Computed values

r²SCAN gives a substitutional Si impurity at the Ga site (Si_Ga) (site 2 of 6) in As5 Ga6 Sb1 in P3m1, no. 156 (1-in-18 replacement) a lattice constant a of 4.086 Å, a lattice constant c of 19.79 Å, a mean distance from the doped site to its 4 nearest neighbours of 2.434 Å and a change in volume per atom of 0.546 %.
r²SCAN predicts that BaMgAu in P31m has a lattice constant a of 8.323 Å and a lattice constant c of 4.439 Å.
r²SCAN gives H1 N1 Ti1 in P4/nmm, no. 129 a lattice constant a of 3.491 Å, a lattice constant c of 4.681 Å, a density of 3.661 g/cm³, a mean distance to the nearest neighbour of 2.067 Å and a mean distance from Ti to its 8 nearest neighbours of 2.111 Å.
r²SCAN predicts that Mg5STe4 in I-4m2 has a lattice constant a of 4.483 Å, a lattice constant c of 31.05 Å, a density of 3.534 g/cm³, a mean distance to the nearest neighbour of 2.705 Å and a shortest distance between two atoms of 2.526 Å.
PBEsol predicts that Zn substituting for Ga (2-fold site) in FeGa5 in I4/mcm (1 in 20) has a lattice constant a of 6.211 Å, a lattice constant c of 9.541 Å, a mean distance from the doped site to its 2 nearest neighbours of 2.441 Å and a change in volume per atom of -0.627 %.
r²SCAN predicts that B2 Ir1 O6 Rh1 in R-3, no. 148 has a lattice constant a of 4.669 Å and a lattice constant c of 14.49 Å.
r²SCAN+D3(BJ) predicts that Mo1 S4 W1 in Amm2, no. 38 has a lattice constant a of 3.176 Å, a lattice constant b of 12.54 Å and a lattice constant c of 5.482 Å.
PBEsol predicts that a slab cut parallel to the (110) plane of La4 Sc1 (approximately 8 Å thick, {100} in cubic notation) has a lattice constant a of 5.104 Å, a lattice constant b of 24.32 Å, a mean distance to the nearest neighbour of 3.308 Å and a height between the outermost atoms of 4.793 Å.
HSE06 gives a substitutional Se impurity at the O site (Se_O) (site 3 of 3) in O5 Ta2 in Cmmm, no. 65 (2% Se substitution) a lattice constant a of 3.822 Å, a lattice constant b of 13.17 Å, a lattice constant c of 3.831 Å, a mean distance from the doped site to its 2 nearest neighbours of 2.540 Å and a change in volume per atom of 0.324 %.
r²SCAN+D3(BJ) gives a substitutional Cu impurity at the In site (Cu_In) in Bi2Te3-type In2Te3 (1-in-14 replacement) a lattice constant a of 4.260 Å, a lattice constant c of 28.62 Å, a mean distance from the doped site to its 6 nearest neighbours of 2.831 Å and a change in volume per atom of -2.733 %.
r²SCAN predicts that a substitutional Ni impurity at the Al site (Ni_Al) in NiAs-type AlAs in P63/mmc, no. 194 (1-in-18 replacement) has a lattice constant a of 3.753 Å, a lattice constant c of 5.866 Å, a mean distance from the doped site to its 6 nearest neighbours of 2.559 Å and a change in volume per atom of -1.060 %.
r²SCAN predicts that Al3 Co3 Si1 in R-3m, no. 166 has a lattice constant a of 7.823 Å and a lattice constant c of 4.913 Å.
HSE06 predicts that La1 Na1 Se2 in R-3m, no. 166 has a lattice constant a of 4.364 Å, a lattice constant c of 20.84 Å, a density of 4.637 g/cm³, a mean distance to the nearest neighbour of 3.037 Å and a shortest distance between two atoms of 3.013 Å. As measured, it has a = 4.35, c = 20.808 Å (powder X-ray diffraction).
r²SCAN gives a substitutional Sb impurity at the S site (Sb_S) in Sc2CdS4 thiospinel (12.5% Sb substitution) a lattice constant a of 10.95 Å, a mean distance from the doped site to its 4 nearest neighbours of 2.843 Å and a change in volume per atom of 4.471 %.
r²SCAN gives a substitutional Si impurity at the Sn site (Si_Sn) in wurtzite-stannite Ag2HgSnSe4 (1-in-4 replacement) a lattice constant a of 8.378 Å, a lattice constant b of 7.452 Å, a lattice constant c of 7.065 Å, a mean distance from the doped site to its 4 nearest neighbours of 2.301 Å and a change in volume per atom of -2.223 %.
r²SCAN gives a substitutional In impurity at the Cd site (In_Cd) in Cd1 Mg2 Te4 Zn1 in I-42m, no. 121 (1-in-4 replacement) a lattice constant a of 6.467 Å, a lattice constant c of 25.27 Å and a change in volume per atom of 0.675 %.
r²SCAN gives a substitutional Sc impurity at the Pb site (Sc_Pb) (site 2 of 2) in O4 Pb3 in Pbam, no. 55 (1-in-12 replacement) a lattice constant a of 6.806 Å, a lattice constant b of 10.18 Å, a lattice constant c of 3.460 Å, a mean distance from the doped site to its 6 nearest neighbours of 2.252 Å and a change in volume per atom of 0.352 %.
r²SCAN gives Ag2 Ru1 Sc3 in P4/mmm, no. 123 a lattice constant a of 3.277 Å and a lattice constant c of 10.42 Å.
r²SCAN gives Al2 Ga1 N2 P1 in P1, no. 1 a lattice constant a of 3.368 Å, a lattice constant b of 5.515 Å and a lattice constant c of 8.978 Å.
r²SCAN gives a substitutional Pb impurity at the Ge site (Pb_Ge) in Ca1 Ge1 Pt1 Si2 in I4mm, no. 107 (1-in-9 replacement) a lattice constant a of 4.307 Å, a lattice constant c of 10.06 Å, a mean distance from the doped site to its 5 nearest neighbours of 2.789 Å and a change in volume per atom of 1.750 %.
r²SCAN predicts that Cd2 Se5 Zn3 in I-4m2, no. 119 has a lattice constant a of 4.115 Å and a lattice constant c of 29.57 Å.
PBEsol predicts that Bi3 Sb1 Sn3 in P-1, no. 2 has a lattice constant a of 6.971 Å, a lattice constant b of 7.026 Å and a lattice constant c of 9.275 Å.
r²SCAN predicts that Hg substituting for Al (next to 3 Al and 5 Au) in Sr2Au5Al5 in Pmmm (1 in 10) has a lattice constant a of 4.375 Å, a lattice constant b of 5.599 Å, a lattice constant c of 9.977 Å, a mean distance from the doped site to its 8 nearest neighbours of 2.887 Å and a change in volume per atom of 1.569 %.
r²SCAN predicts that a substitutional Ag impurity at the Au site (Ag_Au) in Au2 Ba1 Mg2 in I4/mmm, no. 139 (1-in-10 replacement) has a lattice constant a of 4.466 Å, a lattice constant c of 12.72 Å, a mean distance from the doped site to its 5 nearest neighbours of 2.872 Å and a change in volume per atom of 0.444 %.
r²SCAN gives Ba2Zn2AsSbF2 in P4mm a lattice constant a of 4.335 Å and a lattice constant c of 9.711 Å.
r²SCAN gives Ir5 Ru4 V4 in I4/m, no. 87 a lattice constant a of 9.695 Å, a lattice constant c of 3.790 Å, a density of 14.63 g/cm³, a mean distance to the nearest neighbour of 2.632 Å and a shortest distance between two atoms of 2.622 Å.
r²SCAN gives Cu3 Ga2 Y1 in P63/mmc, no. 194 a lattice constant a of 4.096 Å and a lattice constant c of 13.24 Å.
r²SCAN predicts that C7 Ta4 Zr3 in P1, no. 1 has a lattice constant a of 3.221 Å, a lattice constant b of 3.222 Å and a lattice constant c of 18.58 Å.
r²SCAN predicts that a free-standing 2D crystal of In1 Sb1 Se3 has a lattice constant a of 4.019 Å and a height between the outermost atoms of 6.548 Å.
r²SCAN predicts that Br1 Cl1 Li2 in P-4m2, no. 115 has a lattice constant a of 3.990 Å and a lattice constant c of 5.635 Å.
r²SCAN gives Al4 Cu1 Rh3 in Pmmm, no. 47 a lattice constant a of 2.951 Å, a lattice constant b of 4.217 Å and a lattice constant c of 8.474 Å.
r²SCAN predicts that Te substituting for S in Sc2SbS in R-3m (1 in 7) has a lattice constant a of 3.931 Å, a lattice constant c of 19.62 Å, a mean distance from the doped site to its 6 nearest neighbours of 2.910 Å and a change in volume per atom of 2.792 %.